Relaxed structures from a DFT study of Zn on Bi's site in Bi2Se3 (R-3m)

They can include metastable forms and reference structures, such as a clean host or a free molecule. Learned potentials proposed many of the starting structures, and made any amorphous part.

A periodic cell (Bi19Se30Zn, charge -1), relaxed in r2SCAN+rVV10:
50
Lattice="-10.3616 3.5894 0 -4.1447 -4.7858 -9.76 -6.217 -5.9823 9.76" pbc="T T T"
Bi -12.426 -2.382 -7.859
Bi -8.286 -2.403 -7.861
Se -14.501 -3.575 -6.313
Se -10.346 -3.598 -6.332
Se -6.218 -3.604 -6.337
Se -12.415 0.036 -6.335
Se -16.594 -4.79 -3.481
Se -12.44 -4.789 -3.487
Se -8.288 -4.794 -3.468
Se -14.522 -1.214 -3.489
Se -10.396 -1.206 -3.471
Se -6.215 -1.216 -3.479
Bi -18.664 -6.004 -1.947
Bi -10.365 -5.977 -1.946
Bi -6.213 -5.984 -1.917
Bi -14.514 -5.927 -1.894
Bi -12.437 -2.38 -1.937
Bi -8.247 -2.416 -1.885
Bi -4.157 -2.409 -1.918
Bi -10.428 1.145 -1.894
Se -14.516 -3.611 -0.054
Se -16.581 -7.173 -0.019
Se -12.44 -7.168 -0.024
Se -8.291 -7.178 -0.016
Se -10.358 -3.589 -0.014
Se -6.232 -3.584 -0.041
Se -12.458 -0.018 -0.026
Se -8.287 -0.004 -0.006
Se -4.147 -0.007 -0.016
Se -10.361 3.583 -0.007
Bi -10.36 -8.369 1.896
Bi -8.251 -4.767 1.887
Bi -16.529 -4.739 1.88
Bi -12.465 -4.75 1.885
Bi -10.412 -1.174 1.878
Bi -6.222 -1.25 1.881
Bi -2.082 -1.246 1.873
Zn -14.487 -1.178 2.943
Se -10.363 -5.947 3.416
Se -6.171 -5.946 3.442
Se -12.445 -2.366 3.448
Se -8.308 -2.374 3.433
Se -4.14 -2.404 3.446
Se -14.496 -5.967 3.452
Se -8.311 -7.205 6.281
Se -14.518 -3.598 6.271
Se -10.364 -3.626 6.263
Se -6.233 -3.603 6.27
Bi -12.442 -4.769 7.782
Bi -8.32 -4.792 7.803

A periodic cell (Bi19Se30Zn, charge +1), relaxed in r2SCAN+rVV10:
50
Lattice="-10.3616 3.5894 0 -4.1447 -4.7858 -9.76 -6.217 -5.9823 9.76" pbc="T T T"
Bi -8.287 -2.462 -7.835
Bi -12.457 -2.337 -7.787
Se -6.187 -3.562 -6.263
Se -10.39 -3.547 -6.252
Se -12.378 0.073 -6.305
Se -14.552 -3.538 -6.23
Se -16.641 -4.794 -3.507
Se -12.444 -4.816 -3.511
Se -8.303 -4.773 -3.463
Se -14.49 -1.224 -3.515
Se -6.252 -1.217 -3.463
Se -10.356 -1.222 -3.444
Bi -10.377 -6.038 -1.963
Bi -14.541 -5.948 -1.953
Bi -12.506 -2.412 -1.995
Bi -18.704 -5.963 -1.914
Bi -6.229 -6.019 -1.923
Bi -8.314 -2.394 -1.916
Bi -4.151 -2.394 -1.938
Bi -10.427 1.198 -1.865
Se -14.489 -3.717 -0.143
Se -12.458 -7.231 -0.04
Se -8.27 -7.179 -0.019
Se -4.177 -0.04 -0.022
Se -16.593 -7.08 0.083
Se -10.283 -3.665 0.139
Se -6.173 -3.626 0.071
Se -12.639 -0.146 0.145
Se -8.46 -0.032 0.121
Zn -4.252 -4.029 1.634
Bi -10.324 -8.378 1.904
Bi -12.494 -4.886 1.919
Bi -16.411 -4.775 1.867
Bi -8.409 -4.678 1.877
Bi -10.474 -1.095 1.976
Bi -6.268 -1.136 1.966
Bi -2.097 -1.137 1.952
Se -14.977 -2.261 3.182
Se -4.163 -2.286 3.411
Se -14.514 -6.089 3.479
Se -10.398 -5.979 3.452
Se -8.373 -2.368 3.489
Se -12.668 -2.627 3.657
Se -8.287 -7.223 6.247
Se -10.469 -3.713 6.246
Se -6.244 -3.623 6.232
Se -14.615 -3.68 6.378
Bi -12.451 -4.813 7.826
Bi -8.335 -4.799 7.798
Se -6.243 -5.969 9.736

A periodic cell (Bi19Se30Zn, charge +1), relaxed in r2SCAN+rVV10:
50
Lattice="-10.3616 3.5894 0 -4.1447 -4.7858 -9.76 -6.217 -5.9823 9.76" pbc="T T T"
Bi -12.443 -2.475 -7.827
Bi -8.305 -2.454 -7.81
Se -10.353 -3.673 -6.287
Se -6.252 -3.655 -6.265
Se -14.52 -3.622 -6.267
Se -12.51 -0.112 -6.251
Se -16.596 -4.812 -3.467
Se -8.305 -4.841 -3.497
Se -14.558 -1.267 -3.454
Se -10.427 -1.219 -3.509
Se -6.23 -1.171 -3.486
Se -12.461 -4.778 -3.431
Bi -8.316 -2.416 -1.963
Bi -10.26 1.196 -2.043
Bi -18.648 -5.967 -1.868
Bi -6.273 -6.029 -1.899
Bi -14.529 -5.934 -1.877
Bi -10.354 -5.947 -1.881
Bi -4.286 -2.481 -1.9
Bi -12.461 -2.377 -1.885
Se -6.145 -3.511 -0.185
Se -8.324 0.014 -0.104
Se -12.446 -7.245 -0.013
Se -8.316 -7.204 0.05
Se -12.429 0.01 -0.039
Se -4.126 -0.019 -0.014
Se -0.032 -0.016 0.012
Se -16.591 -7.108 0.084
Se -10.291 -3.613 0.058
Se -14.605 -3.228 0.29
Zn -13.898 -1.166 1.66
Bi -10.422 -8.459 1.926
Bi -12.543 -4.709 1.91
Bi -6.163 -1.296 1.864
Bi -2.102 -1.299 1.916
Bi -10.338 -1.231 1.945
Bi -16.66 -4.851 2.087
Bi -8.4 -4.881 2.12
Se -4.203 -2.835 3.145
Se -12.501 -2.335 3.374
Se -14.51 -5.998 3.513
Se -10.479 -5.944 3.501
Se -8.285 -2.402 3.484
Se -6.64 -6.211 4.07
Se -8.008 -6.985 5.855
Se -14.415 -3.587 6.275
Se -10.356 -3.456 6.316
Se -6.175 -3.519 6.297
Bi -8.231 -4.675 7.795
Bi -12.397 -4.785 7.869

A periodic cell (Bi19Se30Zn, charge -1), relaxed in r2SCAN+rVV10:
50
Lattice="-10.3616 3.5894 0 -4.1447 -4.7858 -9.76 -6.217 -5.9823 9.76" pbc="T T T"
Bi -12.417 -2.37 -7.859
Bi -8.272 -2.389 -7.864
Se -14.498 -3.586 -6.305
Se -10.336 -3.592 -6.324
Se -6.215 -3.582 -6.315
Se -12.406 0.043 -6.332
Se -16.603 -4.807 -3.509
Se -12.436 -4.779 -3.511
Se -8.288 -4.797 -3.508
Se -14.513 -1.211 -3.514
Se -10.412 -1.182 -3.488
Se -6.195 -1.218 -3.508
Bi -10.365 -5.978 -1.973
Bi -6.211 -5.99 -1.953
Bi -18.676 -5.989 -1.942
Bi -14.509 -5.946 -1.93
Bi -12.444 -2.382 -1.931
Bi -8.247 -2.41 -1.917
Bi -4.147 -2.413 -1.937
Bi -10.391 1.164 -1.921
Se -14.507 -3.653 -0.086
Se -6.243 -3.566 -0.089
Se -16.58 -7.184 -0.043
Se -12.431 -7.177 -0.046
Se -8.287 -7.192 -0.046
Se -10.346 -3.587 -0.041
Se -8.283 -0.005 -0.021
Se -4.142 0 -0.04
Se -12.717 -0.176 0.204
Bi -10.343 -8.368 1.904
Bi -12.413 -4.752 1.887
Bi -8.18 -4.767 1.868
Bi -16.492 -4.708 1.861
Bi -10.383 -1.206 1.906
Bi -6.183 -1.242 1.887
Bi -2.079 -1.234 1.908
Zn -14.22 -1.047 2.305
Se -5.917 -5.819 3.194
Se -14.477 -5.962 3.444
Se -10.315 -5.956 3.422
Se -12.446 -2.371 3.424
Se -8.268 -2.401 3.443
Se -4.119 -2.428 3.421
Se -10.369 -3.646 6.233
Se -6.223 -3.605 6.235
Se -8.273 -7.202 6.253
Se -14.597 -3.653 6.28
Bi -12.429 -4.796 7.8
Bi -8.306 -4.779 7.781
Se -16.569 -2.393 9.744

A periodic cell (Bi19Se30Zn, charge -1), relaxed in r2SCAN+rVV10:
50
Lattice="-10.3616 3.5894 0 -4.1447 -4.7858 -9.76 -6.217 -5.9823 9.76" pbc="T T T"
Bi -12.457 -2.422 -7.866
Bi -8.316 -2.429 -7.866
Se -14.542 -3.613 -6.327
Se -10.374 -3.614 -6.318
Se -6.25 -3.631 -6.328
Se -12.435 -0.004 -6.325
Se -16.606 -4.801 -3.51
Se -12.456 -4.82 -3.521
Se -8.298 -4.816 -3.481
Se -10.318 -1.284 -3.457
Se -6.245 -1.264 -3.496
Se -14.525 -1.239 -3.51
Bi -18.682 -6.025 -1.981
Bi -10.392 -6.017 -1.965
Bi -14.536 -5.965 -1.933
Bi -6.219 -6.01 -1.922
Bi -12.453 -2.436 -1.937
Bi -8.264 -2.447 -1.885
Bi -4.169 -2.442 -1.928
Bi -10.413 1.143 -1.913
Se -14.53 -3.643 -0.076
Se -12.433 -0.02 -0.076
Se -16.606 -7.209 -0.046
Se -12.46 -7.216 -0.049
Se -8.325 -7.208 -0.034
Se -10.391 -3.631 -0.038
Se -8.315 -0.024 -0.029
Se -4.171 -0.029 -0.032
Se -10.384 3.558 -0.039
Se -6.039 -3.733 0.144
Bi -10.398 -8.389 1.903
Bi -16.58 -4.77 1.874
Bi -12.516 -4.752 1.868
Bi -8.294 -4.812 1.907
Bi -6.241 -1.276 1.895
Bi -2.127 -1.266 1.855
Bi -10.461 -1.213 1.862
Zn -14.745 -1.11 2.418
Se -12.681 -2.283 3.237
Se -14.535 -5.99 3.445
Se -10.412 -5.983 3.435
Se -6.216 -5.979 3.415
Se -4.176 -2.451 3.406
Se -8.343 -2.413 3.443
Se -14.508 -3.607 6.226
Se -10.401 -3.639 6.216
Se -6.253 -3.628 6.228
Se -8.322 -7.246 6.25
Bi -12.466 -4.794 7.763
Bi -8.343 -4.817 7.769

A periodic cell (Bi37Se57Zn, charge -1), relaxed in r2SCAN+rVV10:
95
Lattice="-4.1447 9.5717 -9.76 -14.5063 3.5894 0 -4.1447 11.9646 9.76" pbc="T T T"
Se -4.144 9.571 -9.757
Bi -16.581 11.967 -7.835
Bi -12.435 11.979 -7.833
Bi -8.294 11.961 -7.843
Se -4.146 7.173 -6.283
Se -14.505 10.768 -6.279
Se -10.366 10.769 -6.282
Se -6.221 10.773 -6.284
Se -16.581 14.365 -6.281
Se -12.417 14.383 -6.301
Se -8.293 14.37 -6.29
Se -10.366 5.979 -3.492
Se -6.218 5.989 -3.485
Se -16.582 9.579 -3.486
Se -12.434 9.571 -3.501
Se -8.284 9.57 -3.486
Se -4.146 9.573 -3.494
Se -14.522 13.162 -3.488
Se -10.374 13.169 -3.497
Se -6.214 13.16 -3.486
Se -16.591 16.749 -3.483
Se -12.441 16.752 -3.487
Se -8.288 16.754 -3.488
Bi -12.424 11.977 -1.958
Bi -10.386 15.544 -1.965
Bi -12.441 4.791 -1.928
Bi -8.285 4.786 -1.939
Bi -4.146 4.849 -1.883
Bi -14.508 8.381 -1.937
Bi -10.359 8.38 -1.94
Bi -6.205 8.385 -1.916
Bi -8.243 11.939 -1.884
Bi -16.586 11.969 -1.918
Bi -18.656 15.543 -1.918
Bi -14.567 15.523 -1.885
Bi -6.224 15.549 -1.935
Bi -16.58 19.143 -1.935
Bi -12.436 19.115 -1.949
Bi -8.293 19.142 -1.915
Se -10.365 3.587 -0.008
Se -6.221 3.588 -0.008
Se -2.075 3.592 -0.005
Se -12.44 7.181 -0.012
Se -8.293 7.176 -0.018
Se -4.148 7.184 -0.03
Se -14.511 10.767 -0.011
Se -10.363 10.767 -0.012
Se -6.217 10.765 -0.032
Se -16.594 14.35 -0.023
Se -12.436 14.353 -0.005
Se -8.29 14.354 -0.002
Se -18.655 17.945 -0.007
Se -14.509 17.946 0.001
Se -10.365 17.947 0.004
Se -20.725 21.534 0
Se -16.582 21.535 0.001
Se -12.438 21.539 0.003
Bi -14.51 5.999 1.926
Bi -10.352 5.995 1.928
Bi -6.17 6.026 1.892
Bi -16.623 9.614 1.886
Bi -12.436 9.576 1.927
Bi -8.234 9.59 1.888
Bi -6.215 13.1 1.887
Bi -14.57 13.174 1.885
Bi -10.379 13.151 1.92
Bi -16.6 16.683 1.891
Bi -12.439 16.744 1.919
Bi -8.282 16.729 1.925
Bi -18.65 20.325 1.931
Bi -14.524 20.328 1.922
Bi -10.364 20.334 1.917
Zn -4.142 9.575 2.94
Se -14.528 8.398 3.46
Se -10.338 8.388 3.459
Se -6.186 8.395 3.452
Se -16.608 11.982 3.455
Se -12.464 11.972 3.46
Se -8.29 11.952 3.469
Se -18.655 15.522 3.458
Se -14.518 15.544 3.47
Se -10.366 15.544 3.479
Se -6.216 15.519 3.464
Se -16.587 19.11 3.464
Se -12.439 19.138 3.476
Se -14.506 10.766 6.275
Se -10.364 10.758 6.265
Se -6.213 10.762 6.276
Se -8.291 14.344 6.273
Se -16.581 14.354 6.282
Se -12.434 14.352 6.268
Se -18.656 17.95 6.272
Bi -14.501 13.159 7.835
Bi -10.342 13.163 7.817
Bi -6.238 13.169 7.816

A periodic cell (Bi37Se57Zn, charge +1), relaxed in r2SCAN+rVV10:
95
Lattice="-4.1447 9.5717 -9.76 -14.5063 3.5894 0 -4.1447 11.9646 9.76" pbc="T T T"
Bi -12.454 11.905 -7.835
Bi -16.581 11.95 -7.821
Bi -8.287 11.982 -7.796
Se -4.144 7.16 -6.281
Se -14.521 10.733 -6.271
Se -10.366 10.739 -6.28
Se -6.219 10.761 -6.269
Se -16.595 14.349 -6.27
Se -12.509 14.273 -6.254
Se -8.301 14.352 -6.238
Se -12.121 16.982 -3.92
Se -10.341 5.997 -3.492
Se -6.208 5.998 -3.456
Se -8.285 9.548 -3.499
Se -4.172 9.549 -3.5
Se -16.6 9.573 -3.476
Se -12.42 9.58 -3.486
Se -14.56 13.124 -3.472
Se -10.395 13.179 -3.532
Se -6.218 13.173 -3.538
Se -16.572 16.739 -3.509
Se -8.187 16.773 -3.527
Bi -18.725 15.552 -1.976
Bi -10.24 15.562 -2.022
Bi -6.152 15.571 -1.962
Bi -16.54 19.15 -1.957
Bi -12.335 19.278 -1.998
Bi -12.416 4.802 -1.948
Bi -8.291 4.819 -1.906
Bi -4.155 4.814 -1.899
Bi -14.485 8.404 -1.928
Bi -10.349 8.381 -1.926
Bi -6.24 8.402 -1.898
Bi -16.628 11.935 -1.93
Bi -8.253 11.942 -1.938
Bi -12.411 11.999 -1.947
Bi -14.621 15.489 -1.927
Bi -8.242 19.182 -1.936
Se -6.263 10.812 -0.102
Se -16.476 14.427 -0.116
Se -12.389 14.388 -0.057
Se -8.307 14.393 -0.095
Se -14.496 3.606 -0.008
Se -10.366 3.604 0.011
Se -2.071 3.631 0.033
Se -12.441 7.193 0.007
Se -8.294 7.191 0.039
Se -14.535 10.784 -0.01
Se -10.314 10.759 0.029
Se -18.608 17.948 -0.047
Se -14.493 17.933 -0.046
Se -10.338 17.971 -0.044
Se -16.565 21.531 -0.034
Se -12.431 21.514 -0.026
Se -20.709 21.552 -0.034
Se -6.222 3.68 0.087
Se -4.2 7.629 0.331
Bi -6.176 13.038 1.825
Zn -18.064 13.152 1.754
Bi -10.406 5.954 1.908
Bi -12.488 9.59 1.899
Bi -16.605 9.66 1.947
Bi -14.409 13.178 1.939
Bi -10.351 13.192 1.891
Bi -16.54 16.744 1.88
Bi -8.267 16.741 1.908
Bi -12.399 16.766 1.883
Bi -18.67 20.295 1.928
Bi -14.508 20.311 1.921
Bi -10.349 20.326 1.916
Bi -14.531 6.008 1.951
Bi -8.38 9.548 2.027
Bi -6.308 5.945 2.078
Se -18.642 15.14 3.086
Se -16.552 12.063 3.405
Se -6.202 15.493 3.435
Se -14.521 8.413 3.489
Se -10.449 8.411 3.484
Se -12.39 11.993 3.483
Se -8.274 12.002 3.457
Se -14.471 15.581 3.458
Se -10.344 15.576 3.461
Se -16.592 19.107 3.476
Se -12.425 19.137 3.467
Se -6.633 8.178 4.03
Se -14.464 10.796 6.236
Se -16.555 14.392 6.247
Se -10.321 10.873 6.264
Se -6.164 10.901 6.265
Se -12.413 14.399 6.277
Se -8.284 14.485 6.335
Se -18.639 17.962 6.266
Bi -14.487 13.172 7.797
Bi -10.381 13.203 7.861
Bi -6.168 13.248 7.883

A periodic cell (Bi19Se30Zn, charge +1), relaxed in HSE06 with forces of up to 0.12 eV/Å left:
50
Lattice="-10.3616 3.5894 0 -4.1447 -4.7858 -9.76 -6.217 -5.9823 9.76" pbc="T T T"
Bi -12.444 -2.475 -7.837
Bi -8.302 -2.463 -7.825
Se -10.35 -3.669 -6.328
Se -14.518 -3.624 -6.306
Se -6.249 -3.647 -6.306
Se -12.511 -0.118 -6.28
Se -8.302 -4.837 -3.451
Se -10.434 -1.214 -3.473
Se -6.242 -1.164 -3.461
Se -16.597 -4.812 -3.422
Se -12.468 -4.77 -3.388
Se -14.561 -1.276 -3.421
Bi -8.318 -2.411 -1.952
Bi -10.246 1.2 -2.039
Bi -6.273 -6.03 -1.884
Bi -14.527 -5.943 -1.873
Bi -10.355 -5.948 -1.869
Bi -4.306 -2.482 -1.896
Bi -12.467 -2.368 -1.869
Bi -18.652 -5.964 -1.847
Se -6.139 -3.496 -0.196
Se -8.327 0.021 -0.12
Se -12.442 -7.259 -0.023
Se -8.321 -7.209 0.041
Se -12.429 0.019 -0.038
Se -4.128 -0.021 -0.011
Se -0.033 -0.008 0.012
Se -16.597 -7.109 0.084
Se -10.282 -3.618 0.06
Se -14.608 -3.227 0.303
Zn -13.896 -1.159 1.662
Bi -10.418 -8.47 1.906
Bi -12.546 -4.698 1.898
Bi -6.149 -1.294 1.853
Bi -2.096 -1.299 1.894
Bi -10.335 -1.239 1.935
Bi -16.667 -4.87 2.075
Bi -8.425 -4.897 2.126
Se -4.19 -2.792 3.126
Se -8.282 -2.414 3.44
Se -12.467 -2.346 3.359
Se -14.508 -5.996 3.469
Se -10.487 -5.95 3.473
Se -6.663 -6.232 4.059
Se -7.982 -6.969 5.849
Se -14.417 -3.592 6.31
Se -6.18 -3.521 6.33
Se -10.352 -3.449 6.355
Bi -8.224 -4.666 7.803
Bi -12.402 -4.795 7.885

A periodic cell (Bi19Se30Zn, charge -1), relaxed in HSE06:
50
Lattice="-10.3616 3.5894 0 -4.1447 -4.7858 -9.76 -6.217 -5.9823 9.76" pbc="T T T"
Bi -12.423 -2.385 -7.864
Bi -8.283 -2.411 -7.865
Se -10.346 -3.602 -6.353
Se -6.22 -3.605 -6.356
Se -12.417 0.029 -6.357
Se -14.503 -3.582 -6.339
Se -12.436 -4.783 -3.458
Se -14.523 -1.208 -3.463
Se -6.218 -1.211 -3.457
Se -16.595 -4.782 -3.448
Se -8.289 -4.792 -3.445
Se -10.401 -1.203 -3.446
Bi -18.668 -6.001 -1.936
Bi -10.367 -5.975 -1.938
Bi -6.215 -5.977 -1.905
Bi -14.512 -5.915 -1.882
Bi -12.441 -2.374 -1.927
Bi -8.244 -2.416 -1.875
Bi -4.162 -2.405 -1.911
Bi -10.433 1.147 -1.889
Se -16.58 -7.173 -0.021
Se -12.44 -7.171 -0.026
Se -8.293 -7.178 -0.015
Se -14.518 -3.616 -0.049
Se -10.36 -3.589 -0.017
Se -6.235 -3.58 -0.042
Se -12.442 -0.004 -0.036
Se -8.291 -0.002 -0.008
Se -4.145 -0.008 -0.016
Se -10.359 3.583 -0.005
Bi -10.357 -8.372 1.894
Bi -12.461 -4.756 1.878
Bi -8.247 -4.767 1.877
Bi -16.525 -4.743 1.872
Bi -6.222 -1.257 1.871
Bi -10.408 -1.175 1.866
Bi -2.079 -1.249 1.865
Zn -14.491 -1.186 2.927
Se -14.496 -5.971 3.423
Se -10.359 -5.952 3.393
Se -6.188 -5.959 3.411
Se -12.438 -2.376 3.414
Se -8.306 -2.381 3.408
Se -4.141 -2.402 3.411
Se -8.314 -7.201 6.307
Se -14.509 -3.59 6.302
Se -10.365 -3.624 6.294
Se -6.234 -3.597 6.296
Bi -12.442 -4.768 7.791
Bi -8.324 -4.789 7.809

A periodic cell (Bi19Se30Zn, net moment 1 μB), relaxed in HSE06:
50
Lattice="-10.3616 3.5894 0 -4.1447 -4.7858 -9.76 -6.217 -5.9823 9.76" pbc="T T T"
Se -14.494 -1.203 -9.749
Bi -8.292 -2.406 -7.85
Bi -12.429 -2.387 -7.845
Se -14.504 -3.584 -6.31
Se -10.353 -3.6 -6.321
Se -6.236 -3.587 -6.326
Se -12.44 0.034 -6.343
Se -16.587 -4.781 -3.461
Se -12.441 -4.771 -3.472
Se -8.302 -4.787 -3.461
Se -14.539 -1.201 -3.474
Se -10.417 -1.199 -3.452
Se -6.217 -1.212 -3.454
Bi -18.65 -6.004 -1.928
Bi -10.366 -5.971 -1.942
Bi -6.217 -5.967 -1.92
Bi -14.505 -5.921 -1.889
Bi -12.442 -2.367 -1.939
Bi -8.249 -2.41 -1.877
Bi -4.161 -2.405 -1.908
Bi -10.426 1.144 -1.878
Se -14.543 -3.643 -0.065
Se -16.581 -7.179 -0.013
Se -12.455 -7.178 -0.024
Se -8.318 -7.186 -0.02
Se -10.373 -3.583 -0.021
Se -6.243 -3.571 -0.043
Se -12.42 0.018 -0.021
Se -8.269 0.005 0.006
Se -4.125 -0.006 0.001
Bi -10.366 -8.36 1.906
Bi -8.248 -4.764 1.882
Bi -16.532 -4.736 1.873
Bi -12.464 -4.749 1.88
Bi -6.217 -1.262 1.895
Bi -10.406 -1.182 1.885
Bi -2.081 -1.246 1.89
Zn -14.489 -1.191 2.979
Se -14.51 -5.963 3.428
Se -6.195 -5.961 3.419
Se -10.371 -5.944 3.397
Se -12.426 -2.379 3.434
Se -8.297 -2.388 3.427
Se -4.134 -2.401 3.451
Se -8.303 -7.205 6.31
Se -14.475 -3.595 6.305
Se -10.337 -3.648 6.287
Se -6.215 -3.601 6.293
Bi -12.428 -4.775 7.8
Bi -8.306 -4.8 7.817

A periodic cell (Bi19Se30Zn, charge +1), relaxed in DD-RSH-CAM:
50
Lattice="-10.3616 3.5894 0 -4.1447 -4.7858 -9.76 -6.217 -5.9823 9.76" pbc="T T T"
Bi -12.443 -2.472 -7.832
Bi -8.302 -2.46 -7.819
Se -10.349 -3.666 -6.312
Se -14.517 -3.621 -6.289
Se -6.247 -3.644 -6.29
Se -12.511 -0.113 -6.267
Se -8.304 -4.837 -3.465
Se -10.432 -1.216 -3.486
Se -6.235 -1.167 -3.475
Se -16.6 -4.815 -3.439
Se -12.467 -4.772 -3.408
Se -14.56 -1.274 -3.436
Bi -8.315 -2.41 -1.957
Bi -10.25 1.201 -2.04
Bi -18.652 -5.966 -1.854
Bi -10.357 -5.95 -1.876
Bi -6.273 -6.029 -1.893
Bi -14.527 -5.945 -1.882
Bi -4.294 -2.477 -1.904
Bi -12.466 -2.371 -1.877
Se -6.131 -3.499 -0.193
Se -8.327 0.019 -0.117
Se -12.445 -7.257 -0.022
Se -8.32 -7.207 0.04
Se -12.428 0.018 -0.037
Se -4.131 -0.022 -0.008
Se -0.032 -0.01 0.014
Se -16.594 -7.111 0.082
Se -10.285 -3.616 0.059
Se -14.608 -3.252 0.288
Zn -13.923 -1.16 1.668
Bi -10.417 -8.466 1.912
Bi -12.543 -4.704 1.904
Bi -6.153 -1.289 1.862
Bi -2.096 -1.295 1.903
Bi -10.337 -1.238 1.942
Bi -16.664 -4.866 2.076
Bi -8.418 -4.893 2.125
Se -4.195 -2.772 3.155
Se -12.47 -2.351 3.374
Se -14.508 -5.995 3.487
Se -10.481 -5.95 3.486
Se -8.281 -2.413 3.457
Se -6.657 -6.225 4.064
Se -7.986 -6.975 5.845
Se -14.42 -3.594 6.294
Se -10.351 -3.457 6.339
Se -6.183 -3.526 6.318
Bi -8.227 -4.673 7.801
Bi -12.403 -4.793 7.878

A periodic cell (Bi19Se30Zn, charge -1), relaxed in DD-RSH-CAM:
50
Lattice="-10.3616 3.5894 0 -4.1447 -4.7858 -9.76 -6.217 -5.9823 9.76" pbc="T T T"
Bi -12.423 -2.385 -7.859
Bi -8.283 -2.41 -7.86
Se -14.503 -3.582 -6.324
Se -10.346 -3.601 -6.337
Se -6.219 -3.603 -6.341
Se -12.417 0.03 -6.342
Se -16.595 -4.784 -3.463
Se -12.437 -4.785 -3.474
Se -8.29 -4.791 -3.459
Se -14.523 -1.21 -3.479
Se -10.4 -1.203 -3.46
Se -6.219 -1.212 -3.471
Bi -18.668 -6 -1.941
Bi -10.367 -5.975 -1.943
Bi -6.215 -5.977 -1.91
Bi -14.513 -5.919 -1.888
Bi -12.442 -2.375 -1.933
Bi -8.246 -2.415 -1.88
Bi -4.162 -2.405 -1.917
Bi -10.432 1.149 -1.894
Se -16.581 -7.174 -0.02
Se -12.44 -7.172 -0.025
Se -8.293 -7.178 -0.015
Se -14.518 -3.612 -0.049
Se -10.36 -3.589 -0.017
Se -6.232 -3.582 -0.04
Se -12.446 -0.008 -0.035
Se -8.291 -0.001 -0.009
Se -4.145 -0.007 -0.017
Se -10.359 3.583 -0.005
Bi -10.357 -8.371 1.899
Bi -12.459 -4.757 1.883
Bi -8.249 -4.768 1.883
Bi -16.527 -4.744 1.877
Bi -6.222 -1.254 1.876
Bi -10.406 -1.177 1.871
Bi -2.079 -1.247 1.87
Zn -14.49 -1.185 2.923
Se -14.496 -5.969 3.439
Se -10.359 -5.952 3.409
Se -6.199 -5.965 3.429
Se -12.425 -2.381 3.431
Se -8.305 -2.381 3.423
Se -4.141 -2.386 3.429
Se -8.314 -7.202 6.292
Se -14.511 -3.592 6.286
Se -10.364 -3.625 6.278
Se -6.234 -3.598 6.28
Bi -12.442 -4.768 7.785
Bi -8.323 -4.79 7.804

A periodic cell (Bi19Se30Zn, net moment 1 μB), relaxed in DD-RSH-CAM:
50
Lattice="-10.3616 3.5894 0 -4.1447 -4.7858 -9.76 -6.217 -5.9823 9.76" pbc="T T T"
Se -14.494 -1.203 -9.749
Bi -12.429 -2.387 -7.84
Bi -8.292 -2.406 -7.845
Se -14.504 -3.584 -6.296
Se -10.353 -3.599 -6.307
Se -6.235 -3.586 -6.313
Se -12.439 0.035 -6.329
Se -16.588 -4.782 -3.474
Se -12.442 -4.773 -3.487
Se -8.302 -4.787 -3.473
Se -14.54 -1.202 -3.49
Se -10.417 -1.2 -3.466
Se -6.217 -1.214 -3.468
Bi -18.651 -6.004 -1.933
Bi -10.366 -5.97 -1.947
Bi -6.218 -5.967 -1.925
Bi -14.505 -5.925 -1.895
Bi -12.443 -2.368 -1.945
Bi -8.251 -2.409 -1.882
Bi -4.161 -2.405 -1.913
Bi -10.424 1.146 -1.883
Se -14.543 -3.64 -0.066
Se -16.582 -7.179 -0.013
Se -12.454 -7.178 -0.024
Se -8.318 -7.187 -0.021
Se -10.374 -3.583 -0.022
Se -6.24 -3.572 -0.042
Se -12.424 0.015 -0.02
Se -8.268 0.006 0.007
Se -4.126 -0.005 0.001
Bi -10.365 -8.36 1.911
Bi -8.25 -4.766 1.886
Bi -16.534 -4.737 1.878
Bi -12.462 -4.749 1.884
Bi -6.217 -1.26 1.9
Bi -10.403 -1.183 1.89
Bi -2.08 -1.244 1.895
Zn -14.489 -1.191 2.98
Se -14.51 -5.96 3.442
Se -6.208 -5.967 3.438
Se -10.372 -5.943 3.412
Se -8.296 -2.388 3.442
Se -12.412 -2.385 3.451
Se -4.134 -2.384 3.468
Se -8.303 -7.207 6.296
Se -14.477 -3.596 6.29
Se -10.336 -3.648 6.273
Se -6.216 -3.6 6.279
Bi -12.428 -4.775 7.795
Bi -8.305 -4.801 7.812
